DFT results

[PBEsol] Mn₂CoPt in P4/mmm, cell parameters taken from Mn₂CoNi: net magnetic moment μ = 2.13 μB/atom
[PBE+U] LaCr2BO6 in R32 (remark: not the ground state): net magnetic moment μ = 0.60 μB/atom
[HSE06] iron trichloride (FeCl₃), 2D form (remark: not the ground state): net magnetic moment μ = 1.25 μB/atom
[PBE] PdNi in Pmmn, alternating spin-up and spin-down (010) planes: net magnetic moment μ = 0.00 μB/atom
[HSE06] Gd2GaAlO6 in R3: net magnetic moment μ = 1.40 μB/atom
[PBEsol] SrGeCrNbO₆ in F-43m: net magnetic moment μ = 0.30 μB/atom
[PBE] ScV₂Ru₅B₂ in Cmmm: net magnetic moment μ = 0.00 μB/atom
[PBE] L12 Pd3Fe in Pm-3m: net magnetic moment μ = 1.08 μB/atom [expt.: saturation moment per atom = 1.09 μB (Cu3Au type, 0 K, ordered state)]
[WC] L12 Ni3Pd in Pm-3m: net magnetic moment μ = 0.60 μB/atom [expt.: Ni0.75Pd0.25 (alloy, Fm-3m): saturation moment per atom = 0.59 μB]
[PBE] LiNd₂AgAs₄ in P-4m2: net magnetic moment μ = 0.75 μB/atom
[r2SCAN+rVV10] Mn₂STe in Pm, +1.5% strain applied along the [100] axis: net magnetic moment μ = 0.00 μB/atom
[RPBE] Bi₂TiFeO₆ in Amm2: net magnetic moment μ = 0.40 μB/atom
[PBEsol] LaCoAgSi₂ in I-4m2: net magnetic moment μ = 0.20 μB/atom
[PBE+U] CuV2O4 in P-1: net magnetic moment μ = 0.43 μB/atom
[PBE+D3(BJ)] nickel hexathiohypodiphosphate (NiPS₃) in C2/m, +1% strain along the [100] axis, no transverse cell relaxation: net magnetic moment μ = 0.00 μB/atom
[PBEsol] sodium ferrite (NaFeO₂) in R-3m: net magnetic moment μ = 0.25 μB/atom
[r2SCAN] cubic dirubidium hexafluoromanganate: net magnetic moment μ = 0.33 μB/atom
[PBE+U] Gd₃Ir₄Cd₈ in Fm-3m: net magnetic moment μ = 1.48 μB/atom
[LDA] FeCo3 in Pmm2, -3% biaxial strain in the (010) plane: net magnetic moment μ = 1.84 μB/atom
[PBEsol] CoCu₂ in I4/mmm: net magnetic moment μ = 0.56 μB/atom
[r2SCAN] SrMn₂B₂O₇ in R32: net magnetic moment μ = 0.67 μB/atom
[LDA] PbMnI₄ in R-3m: net magnetic moment μ = 0.83 μB/atom
[PBEsol] L10 NiFe in P4/mmm, pressure: 9 GPa: net magnetic moment μ = 1.53 μB/atom [expt.: Fe0.5Ni0.5 (alloy, Fm-3m) at ambient pressure: saturation moment per atom = 1.65 μB (magnetisation)]
[r2SCAN+rVV10] MgNiO₂ in C2/m: net magnetic moment μ = 0.50 μB/atom